First-principles data

compound & symmetry & system & functional & remark & result & measured \\
\hline
CrP & I41md & on the lattice of VP & PBEsol+DMFT & - & largest long-lived d-shell local moment in the paramagnetic state 0.609 μ_B; maximum instantaneous local moment of a d shell 2.038 μ_B; mass enhancement m*/m 1.589 & - \\
F$_{2}$HLi & R$\bar{3}$m & - & N12 & - & shear modulus (VRH average) 22.20 GPa; Young's modulus E in the Hill approximation 58.74 GPa; Poisson's ratio (Hill) 0.323 & - \\
C7H8S & P21 & at 2 GPa & rMS-RPBEl & - & m$_{e}$* 1.42 m₀ & - \\
MnRu$_{5}$Si$_{4}$ & P4/mmm & - & r²SCAN & not the ground state & elastic constant C$_{33}$ 422.3 GPa; elastic constant C$_{44}$ 69.13 GPa; highest spin moment of any atom 3.777 μ_B; Poisson's ratio (Hill) 0.318; longitudinal wave velocity of the polycrystalline aggregate 6.618 km/s; S-wave velocity of the polycrystalline material 3.417 km/s & - \\
NbPt$_{3}$ & Pm$\bar{3}$m & uniaxially strained by -0.75% along [001] & GGA-PBEsol & - & density of states within about 0.2 eV of the Fermi energy 1.337 states/eV per atom; mean magnitude of the group velocity on the Fermi surface 2.554 10⁵ m/s; ΔE vs. the undeformed cell 0.579 meV atom⁻¹; longitudinal stress in uniaxial tension (+) or compression (−) -1.613 GPa & - \\
beta-MnNi & - & - & GGA-PBEsol & - & V/N 12 A^3/atom & volume 13.23 Å³/atom (diffraction) \\
Fe$_{5}$NiPd$_{3}$Pt & P4mm & under biaxial strain of -0.5% in the (100) plane & SevenNet-l3i5 (machine-learned potential) & - & ΔE vs. the undeformed cell 0.500 meV atom⁻¹; average in-plane normal stress (+ tensile, − compressive) -1.166 GPa & - \\
Ca2Au5Al2 & P4/mmm & +1% biaxial strain in the (100) plane & BLYP & - & ΔE vs. the undeformed cell 0.186 meV atom⁻¹; average in-plane normal stress (+ tensile, − compressive) 0.409 GPa & - \\
C$_{2}$HfV$_{2}$ & R$\bar{3}$m & uniaxially strained by +1.5% along [11$\bar{2}$0] & MVS & - & density of states within about 0.2 eV of the Fermi energy 0.400 states/eV per atom & - \\
Co$_{4}$Mn$_{3}$Sn & P4/mmm & - & SOGGA & - & ΔH$_{f}$ 0.0 eV/atom & - \\
BaCuLuS$_{2}$Te & Cmcm & - & HSE & - & calculated minimum direct band gap 1.319 eV & - \\
C$_{4}$Cr$_{4}$NW & R$\bar{3}$m & - & rSCAN & - & density of states within about 0.2 eV of the Fermi energy 0.521 states/eV per atom; spin polarization near the Fermi level 68.69 %; highest spin moment of any atom 2.573 μ_B & - \\
HfTiLiCuSn4 & Pmm2 & - & AM05 & doubtful: it includes the strain energy of another functional's geometry & ΔH$_{f}$ -0.2 eV/atom & - \\
C6H4N2O & P21/c & at 2 GPa & r2SCAN+D3(BJ) & doubtful & harmonic mean of the directional hole effective masses 3.434 m₀ & - \\
Mn3Fe3Co2Pd2 & P4mm & - & PET-OMat-S (machine-learned potential) & - & elastic constant C$_{44}$ 95.77 GPa; Poisson's ratio (Hill) 0.354; longitudinal wave velocity of the polycrystalline aggregate 5.235 km/s; S-wave velocity of the polycrystalline material 2.492 km/s; elastic-constant Debye temperature T$_{D}$ 357.3 K & - \\
GaInN$_{4}$Sc$_{2}$ & P2/m & - & B3LYP & - & calculated minimum direct band gap 3.504 eV & - \\